Calculated properties

## ordered Sb₂Se₁.₅Te₁.₅, sheet
DFT-LDA results
electron affinity: 4.9 eV

## Mg3Cd2O5 in Immm, +1% biaxial strain in the (001) plane
MACE-MPA-0+D3(BJ) (machine-learned potential) results
volume: 11 Å³ per atom

## cubic ZnIn₂S₄
GGA-PBEsol results
density: 4.753 g/cm³
mean distance to the nearest neighbour: 2.430 Å
lattice constant a: 10.58 Å
mean distance from the In site to its 6 nearest neighbours: 2.603 Å
lab value: density 4.74 g/cm³ (spinel, prepared at 40 kbar and 670 K, quenched), a = 10.622 Å

## ordered LiBr₀.₅I₀.₅ in R3m
PET-OMat-S (machine-learned potential) results
shear modulus (Hill average): 5.14 GPa
Young's modulus (Hill average): 13.91 GPa
elastic constant C11: 24.60 GPa
elastic constant C12: 12.02 GPa
elastic constant C13: 10.18 GPa
elastic constant C33: 27.21 GPa

## SiIrGe in P6₃/mmc
PET-MAD-S 1.6 (machine-learned potential) results
remark: without LO-TO splitting
highest zone-center phonon frequency: 283 cm⁻¹

## half-Heusler NbCoSb in F-43m, +2.4% biaxial strain in the (001) plane, other dimensions held
GGA-PBEsol results
mean Fermi velocity: 1.945 10⁵ m/s
energy relative to the unstrained cell: 22.72 meV/atom
mean in-plane stress, positive in tension: 8.524 GPa

## In2AsN in P-4m2, -2% biaxial strain in the (001) plane
vdW-DF results
volume: 23 Å³ per atom

## In2AlNAs2 in Imm2
r²SCAN results
density of states within about 0.2 eV of the Fermi level: 0.046 states/eV per atom

## ZnSiO₃ in Ibam, +3% biaxial strain in the (001) plane
MACE-MPA-0+D3(BJ) (machine-learned potential) results
remark: doubtful: it relaxed to a cell whose proportions differ from the given one's by over 8%
volume: 13 Å³ per atom
lab value: unstrained ZnSiO3 (C2/c): volume 11.05 Å³/atom (diffraction)

## Cr in Im-3m
GGA-PBE results
remark: doubtful
elastic constant C44: 97.78 GPa
Poisson's ratio (Hill average): 0.296
longitudinal speed of sound in a polycrystal: 7.524 km/s
transverse speed of sound in a polycrystal: 4.053 km/s
elastic Debye temperature: 596.3 K
lab value: C44 100.8 GPa (single crystal, 300 K), Poisson's ratio 0.21 (bcc), longitudinal speed of sound 6850 m/s (A2 (bcc), 323 K), transverse speed of sound 4005 m/s (293 K), Debye temperature 630 K (low-temperature value)

## CdMg₃S₂Se₂ in Cmm2
r²SCAN+D3(BJ) results
volume: 25 Å³ per atom

## ordered AlP₀.₈₇₅As₀.₁₂₅ in R3m, +1.5% biaxial strain in the (0001) plane, other dimensions held
GGA-PBE results
mean electron effective mass: 0.34 electron masses

## In₃GaSbP₃ in R3m, -0.5% biaxial strain in the (0001) plane
DFT-LDA results
volume: 25 Å³ per atom

## cubic Y2O3 in Ia-3, -1.5% biaxial strain in the (001) plane, other dimensions held
GGA-PBE results
mean distance to the nearest neighbour: 2.236 Å
shortest distance from O to its first shell of neighbours: 2.231 Å
longest distance from O to its first shell of neighbours: 2.333 Å

## PdPtSbBi in P3m1, +1.8% shear strain between [11-20] and [0001]
MACE-MPA-0 (machine-learned potential) results
energy relative to the unstrained cell: 0.566 meV/atom
shear stress: 0.451 GPa

## Cd₅HgZn₂Se₈ in P3m1, +1% uniaxial strain along [0001]
GGA-PBE results
mean transverse strain: -0.301 %

## anatase-type ZrO₂ in I4₁/amd, +1% uniaxial strain along [001], other dimensions held
GGA-PBEsol results
remark: without LO-TO splitting
highest zone-center phonon frequency: 610 cm⁻¹
lab value: unstrained ZrO2 (monoclinic, P21/c): highest zone-centre phonon 753 cm⁻¹ (powder, Raman spectroscopy)

## ZrSi₃C₂Ge₂ in P3m1
SevenNet-l3i5 (machine-learned potential) results
remark: doubtful: it includes the strain energy of another functional's geometry
formation energy: 0.1 eV per atom

## Zn₄SiS₆ in Cc
GGA-PBEsol results
density: 3.788 g/cm³
mean distance to the nearest neighbour: 2.238 Å
lattice constant a: 11.57 Å
lattice constant b: 6.706 Å
lattice constant c: 11.55 Å
β of the conventional cell: 109.5 °

## AuAg3In in R3m, +3% biaxial strain in the (0001) plane
GGA-PBEsol results
strain normal to the (0001) plane: -2.868 %

## GaAl₂Sb₃ in I-4m2
PBE+D3(BJ) results
elastic constant C33: 81.46 GPa
elastic constant C44: 38.73 GPa

## AlNO₄ in P2₁
GGA-PBEsol results
volume: 11 Å³ per atom

## ordered Ge₀.₂Si₀.₈ in R-3m
RPBE results
volume: 22 Å³ per atom

## GaBP2 in R3m
vdW-DF-C09 results
volume: 16 Å³ per atom

## tetragonal Sr₂MgWO₆, -3% biaxial strain in the (001) plane, other dimensions held
revPBE+SOC results
energy relative to the unstrained cell: 21.53 meV/atom
mean in-plane stress, positive in tension: -9.557 GPa

## ordered Cd₀.₅Hg₀.₅Se in P3m1, -1.5% uniaxial strain along [1-100]
GGA-PBE results
lattice constant a: 4.372 Å
lattice constant c: 7.223 Å
density: 6.468 g/cm³
mean distance to the nearest neighbour: 2.690 Å
shortest distance from Se to its first shell of neighbours: 2.681 Å
longest distance from Se to its first shell of neighbours: 2.715 Å

## TiMoN₂ in P-6, +1% uniaxial strain along [11-20]
r²SCAN results
remark: doubtful
density of states within about 0.4 eV of the Fermi level: 0.210 states/eV per atom

## HfWSi₄ in Amm2
r²SCAN results
density of states within about 0.2 eV of the Fermi level: 0.422 states/eV per atom

## ordered PtSb₀.₅As₀.₅ in P-6m2
SevenNet-0 (machine-learned potential) results
lowest optical phonon at the zone centre (negative if imaginary): -76.38 cm⁻¹

## KCuTiN₂ in P-4m2, -0.5% biaxial strain in the (001) plane
GGA-PBEsol results
hole mass (harmonic mean over directions): 1.575 m_e
energy relative to the unstrained cell: 0.922 meV/atom
mean in-plane stress, positive in tension: -1.368 GPa

## PtNiSi in F-43m
MACE-MPA-0 (machine-learned potential) results
volume: 15 Å³ per atom

## Fe2PI in R-3m
GGA-PBEsol results
density of states within about 0.2 eV of the Fermi level: 0.959 states/eV per atom
mean Fermi velocity: 2.042 10⁵ m/s
spin polarisation near the Fermi level: -40.50 %
largest spin moment on one atom: 0.966 μB